Simulation summary

Ca3PdSi3 (Cmcm) by r²SCAN -> clean-limit London penetration depth (r2SCAN, with any spin-orbit correction) 129 nm, coherence length ξ of the defect-free superconductor from r2SCAN, with any correction for spin-orbit interaction 505 nm, λ$_{ep}$⟨(ħω)²⟩ in r²SCAN, including any correction for spin–orbit coupling 204 meV², logarithmic average phonon frequency ω$_{log}$ 18.6 meV
HfN$_{2}$Sc (I4$_{1}$/amd) by r²SCAN -> heat of formation -2.12 eV atom⁻¹
BeN$_{4}$Si$_{2}$Zn (I-4) by r²SCAN -> density ρ 4.18 g/cm3, energy relative to the most stable decomposition products 51 meV atom⁻¹, crystal binding energy relative to isolated atoms 5.35 eV atom⁻¹
GaInMgO$_{4}$ (R3m) by r2SCANh -> electronic contribution to the dielectric constant 3.51, lowest optical phonon frequency at Γ 106 cm^-1, highest Γ-point phonon frequency including LO–TO splitting 698 cm^-1
CuInMg$_{4}$ (I422) by r²SCAN -> density ρ 3.69 g/cm3, energy relative to the most stable decomposition products 70 meV atom⁻¹, crystal binding energy relative to isolated atoms 2.23 eV atom⁻¹, total density of states (TDOS) at E$_{F}$ 0.39 per eV per atom
CaMg$_{5}$Sb$_{4}$ (P-3m1), temperature: 900, bands: hse06, doping: 19 by r2SCAN's bands fitted to HSE06's (with spin-orbit coupling) -> band gap E$_{g}$ used in the calculation (HSE06 including spin–orbit interaction, overlap counted as negative) 0.67 eV
Al2WO6 (P-31m), (11-20) surface by r²SCAN -> specific surface energy 1.48 J m-2
F$_{6}$MgOs (R-3) by r²SCAN -> computed electronic band gap 0.62 eV
Ba5InI4 (I4/m) by r²SCAN -> computed electronic band gap 0.00 eV
LaPt$_{3}$Si (P4mm) by linear response in PBEsol -> electron-phonon coupling constant 0.52
O$_{6}$TlY$_{3}$ (R-3) by DD-r2SCANH with spin-orbit coupling -> offset of the lowest direct gap above the band gap computed with DD-r²SCANH 0.09 eV
TlSn2Te3 (Immm) by r2SCAN+rVV10 -> heat of formation -0.28 eV atom⁻¹
FePS (P21/c) by r²SCAN -> elastic shear modulus 150 GPa, modulus of elasticity 349 GPa
Ti4PbC3 (P63/mmc) by r²SCAN -> heat of formation -0.85 eV atom⁻¹
Cr$_{5}$O$_{12}$ (Pbcn) by r2SCAN+U -> bulk modulus B 68 GPa
La5GaTe4 (I4/m), wavelength: 633, thickness: 10 by GGA-PBEsol -> minimum principal-axis plasma energy ħω_p,min 2.63 eV, principal plasma energy ratio ħω_p,mid/ħω_p,max 0.86, optical reflectivity at a wavelength of 633 nm 34 %, −ε$_{1}$/ε$_{2}$ at 633 nm 0.00, CIELAB L* 59, a* value 13
BiCuP$_{2}$Se$_{6}$ (R-3) by HSE06, on the structure from r2SCAN+rVV10, of the electrons alone, at long wavelengths -> HSE06-calculated refractive-index anisotropy Δn 0.711, n (HSE06) 2.925
La$_{2}$O$_{5}$Sn (Pnma) by r²SCAN -> average volume per atom 15.5 Å³ per atom
cubic potassium aluminate by r²SCAN -> average volume per atom 15.9 Å³ per atom; vs measured: KAlO2 (Pbca): volume = 14.35 Å³/atom (300 K, diffraction)
orthorhombic lanthanum indate by r²SCAN -> integrated intensity of the strongest infrared band 718 km/mol per formula unit, total IR intensity per unit volume 59.09 km/mol per Å³, strongest IR peak intensity normalized to the sum of all IR intensities 17 %, highest Γ-point phonon frequency without LO–TO splitting 611 cm^-1
N$_{5}$Sc$_{4}$Ti (I4/m) by r²SCAN -> heat of formation -2.13 eV atom⁻¹
NdTiTaO6 (Pna21) by r2SCANh -> total (electronic + ionic) dielectric constant 51.2; vs measured: NdTiTaO6 (Pnma): static permittivity = 43.1 (ceramic, at microwave frequency)
PZT 50/50 (Pb$_{2}$ZrTiO$_{6}$) (I4mm) by r²SCAN -> density ρ 7.94 g/cm3, energy relative to the most stable decomposition products 30 meV atom⁻¹, crystal binding energy relative to isolated atoms 5.90 eV atom⁻¹
Ba$_{2}$BrP$_{7}$ (P2$_{1}$/m) by r2SCAN+rVV10 -> heat of formation -0.94 eV atom⁻¹
Au$_{5}$Sr$_{2}$Zn$_{5}$(001) (Pmmm) by r²SCAN -> specific surface energy 0.80 J m-2
Cu2Sb-type manganese aluminum germanide(001) by r²SCAN -> workfunction 4.65 eV
Ca$_{7}$N$_{6}$Sn(001) (Ibam) by r²SCAN -> specific surface energy 1.06 J m-2
SrP8 (P-1) by r²SCAN -> density ρ 2.88 g/cm3, energy relative to the most stable decomposition products 16 meV atom⁻¹, crystal binding energy relative to isolated atoms 3.57 eV atom⁻¹
CsMgP (P4/nmm) by r²SCAN -> aa component of the lattice thermal conductivity tensor at 300 K (BTE with r2SCAN force constants) 4.47 W/m·K, phonon thermal conductivity along b at 300 K from r²SCAN Boltzmann transport calculations 4.47 W/m·K, c-axis lattice thermal conductivity at 300 K from the Boltzmann transport equation with r2SCAN 1.09 W/m·K, r2SCAN BTE mean free path Λ$_{50}$ at 50% thermal conductivity accumulation at 300 K 14.8 nm, average lattice thermal conductivity κ$_{L}$ at 300 K without isotope scattering (Boltzmann transport equation, r2SCAN) 3.38 W/m·K, four-phonon contribution to the total scattering rate of heat-carrying phonons at 300 K (BTE, r2SCAN) 11.6 %
Sr3ZnON2 (P4/mmm) by perturbation theory (r2SCAN) -> ion-clamped dielectric constant passed to AMSET 5.0
Co$_{3}$Fe$_{3}$Li$_{4}$O$_{16}$Sb$_{2}$ (P1) by r2SCAN+U+rVV10 -> density ρ 5.08 g/cm3
CrMnSb$_{2}$ (P-3m1) by r²SCAN -> heat of formation -0.19 eV atom⁻¹